- LBO (LBO): vdW-DF-cx lattice constant a 8.415 Å, lattice constant b 7.393 Å, lattice constant c 5.202 Å; vs lab value: a = 8.478, b = 7.398, c = 5.22 Å (98 K, diffraction, on the paper's own axes)
- chalcopyrite cadmium silicon diarsenide: RPBE lattice constant a 6.040 Å, lattice constant c 11.172 Å; vs lab value: a = 5.884, c = 10.882 Å (chalcopyrite, 298 K)
- monoclinic InCl₃ (indium trichloride) (C2/m, #12): revPBE+D3 calculated band gap 3.45 eV
- rhombohedral TlBiS₂ (thallium bismuth disulfide) (R3̄m, #166): PBE+D3 formation energy -0.47 eV per atom